Computed values

Q: What does PET-OMAD-S+D3(BJ) (machine-learned potential) give for monoclinic AlGaInN$_{3}$ (#8) (remark: without LO-TO splitting)?
A: The highest Γ-point phonon frequency is 703 cm^-1.

Task: estimate the SevenNet-0 (machine-learned potential) result for cubic Ru$_{2}$Mg (#227).
Answer: cell volume per atom 16.1 A^3/atom

Experiment gives ZnCu (Pm-3m) a volume of 12.77 Å³/atom (diffraction).
Task: estimate the PBEsol result for β-brass (ZnCu) (Pm-3m).
Answer: cell volume per atom 12.4 A^3/atom

Q: What does PBE give for trigonal ordered In$_{0.5}$Ga$_{0.25}$Al$_{0.25}$P (#156)?
A: The cell volume per atom is 23.6 A^3/atom.

Task: estimate the PET-OMat-S+D3(BJ) (machine-learned potential) result for trigonal GaIn$_{5}$PAs$_{5}$ (#156) ((0001) in-plane biaxial strain of +1.5%).
Answer: E(ε) − E(0) 4.392 meV per atom and mean in-plane stress σ$_{∥}$ (positive = tensile) 1.690 GPa

Task: estimate the PET-MAD-S 1.6+D3(BJ) (machine-learned potential) result for monoclinic Al$_{5}$GaSb$_{3}$As$_{3}$ (#6).
Answer: cell volume per atom 25.6 A^3/atom

Experimentally, SnCaS3 (orthorhombic, Pnma) has a band gap of 1.72 eV (film).
Q: What does PBE give for tetragonal SnCaS$_{3}$ (#99) (cell parameters taken from CaTiS$_{3}$)?
A: The computed energy band gap is 0.00 eV.

In experiments on NbO2 (distorted rutile (low-temperature tetragonal), I41/a), the band gap is 0.57 eV (film, 20 nm, FTIR reflectance and transmittance).
Q: What does r2SCAN give for tetragonal NbO$_{2}$ (#88)?
A: The computed energy band gap is 0.44 eV.

Task: estimate the PBE result for orthorhombic NiCo$_{5}$Fe$_{6}$ (#47).
Answer: net magnetic moment μ 2.18 μ_B/atom

Q: What does revPBE give for cubic Ni$_{2}$ZnO$_{4}$ (#227) (in the ferromagnetic phase)?
A: The D(E) averaged from about 0.4 eV below to about 0.4 eV above E$_{F}$ is 0.512 states/eV per atom, the spin polarisation of the electronic states near the Fermi level is 92.25 % and the largest on-site spin moment is 0.813 Bohr magnetons.

Task: estimate the LDA result for Ni5Ge3 (C2/c).
Answer: computed energy band gap 0.00 eV

Task: estimate the HSE06@PBE result for a two-dimensional (2D) nanosheet of GaTlS$_{2}$ (cell parameters taken from TlGaSe$_{2}$).
Answer: computed minimum direct band gap 1.614 eV

Task: estimate the r2SCAN+D4 result for a two-dimensional (2D) nanosheet of BiSbTe$_{3}$ (both in-plane lattice constants changed by -1.5%).
Answer: computed minimum direct band gap 1.252 eV

Q: What does SevenNet-l3i5 (machine-learned potential) give for orthorhombic Ni$_{5}$Co$_{4}$Fe$_{3}$ (#25) (shear strain of +1.8% between the [001] and [010] directions)?
A: The E(ε) − E(0) is 1.556 meV per atom and the shear stress is 2.524 GPa.

Q: What does PBEsol give for rhombohedral NiIrSi$_{4}$ (#166)?
A: The cell volume per atom is 14.2 A^3/atom.

Task: estimate the r2SCAN result for a sheet of Ge2Bi3SbTe8 (-1.5% biaxial strain in its plane).
Answer: computed minimum direct band gap 1.136 eV

Task: estimate the PBEsol result for a two-dimensional (2D) nanosheet of MoSeTe (cell parameters taken from HfSeTe).
Answer: mean NN distance 2.648 Å, z$_{max}$ − z$_{min}$ of the atomic positions 3.087 Å and mean Mo-site bond distance (CN = 6) 2.685 Å

Q: What does r2SCAN give for LuTa3O9 (P21/m) (-2.25% biaxial strain in the (100) plane, other dimensions held) (remark: doubtful)?
A: The m$_{e}$* is 1.67 m0.

Q: What does PBE+D4 give for rhombohedral ordered In$_{0.5}$Ga$_{0.5}$As (#166) (+1.6% (0001) biaxial strain, out-of-plane dimension fixed)?
A: The D(E) averaged from about 0.2 eV below to about 0.2 eV above E$_{F}$ is 0.560 states/eV per atom, the mean Fermi velocity ⟨v$_{F}$⟩ is 7.654 10⁵ m/s, the E(ε) − E(0) is 5.224 meV per atom and the mean in-plane stress σ$_{∥}$ (positive = tensile) is 2.345 GPa.

Task: estimate the r2SCAN result for In4Al4P4Sb3As (R3m) (+1% biaxial strain in the (0001) plane, other dimensions held).
Answer: E(ε) − E(0) 2.567 meV per atom and mean in-plane stress σ$_{∥}$ (positive = tensile) 1.502 GPa

Q: What does HSE06 give for a two-dimensional (2D) nanosheet of CrCl$_{3}$ (both in-plane lattice constants changed by +3%)?
A: The largest on-site spin moment is 2.778 Bohr magnetons.

Task: estimate the PBEsol+D3(BJ) result for orthorhombic ordered In$_{0.4}$Ga$_{0.4}$Al$_{0.2}$Sb (#44) (remark: doubtful: it includes the strain energy of another functional's geometry).
Answer: E$_{f}$ 0.00 eV/atom

Q: What does PBE give for orthorhombic ordered W$_{0.5}$Mo$_{0.5}$O$_{3}$ (#65)?
A: The cell volume per atom is 15.3 A^3/atom.

Task: estimate the PBE result for monoclinic GaTi$_{2}$SeS$_{2}$ (#5) (uniaxial strain ∥ [010]: +2.4%).
Answer: D(E) averaged from about 0.2 eV below to about 0.2 eV above E$_{F}$ 0.664 states/eV per atom, E(ε) − E(0) 2.245 meV per atom and uniaxial stress (+ tensile, − compressive) 1.560 GPa